- GeSiCSn (space group P3m1), at 12 GPa: SevenNet-0 (machine-learned potential) V/N 16 A^3/atom
- Ruddlesden–Popper TiLaLiO4, -0.75% biaxial strain in the (001) plane: PBE+D3(BJ) V/N 12 A^3/atom; vs experimental value: unstrained TiLaLiO4 (P4/nmm): volume 12.28 Å³/atom (diffraction)
- NaLiC2 (space group Imm2), +2% biaxial strain in the (010) plane: PET-OMAD-S (machine-learned potential) V/N 16 A^3/atom
- CrMo6WN8 (space group Pm), +2% biaxial strain in the (001) plane: PET-OMat-S (machine-learned potential) V/N 10 A^3/atom
- Y2O3 (space group R-3c), at 2 GPa: MACE-MPA-0 (machine-learned potential) V/N 15 A^3/atom; vs experimental value: Y2O3 (Ia-3) at ambient pressure: volume 14.90 Å³/atom (295 K, diffraction)
- Al5Ni (space group Amm2): EAM (force field) (remark: doubtful: it relaxed to a cell whose proportions differ from the given one's by over 8%) V/N 16 A^3/atom
- TiHf2C3 (space group P-3m1), +1.5% biaxial strain in the (0001) plane: GGA-PBE V/N 12 A^3/atom
- GaInAsSb (space group R3m), +1% biaxial strain in the (0001) plane: PET-OMat-S (machine-learned potential) V/N 30 A^3/atom
- NiPtSi2 (space group Pmn2_1): SevenNet-l3i5 (machine-learned potential) V/N 14 A^3/atom
- TiSi2C3 (space group P3m1): GGA-PBE V/N 11 A^3/atom
- MgSiN2 (space group P3m1): PET-OMat-S (machine-learned potential) V/N 11 A^3/atom
- Cs2FCl (space group R-3m): revPBE+D3(BJ) V/N 36 A^3/atom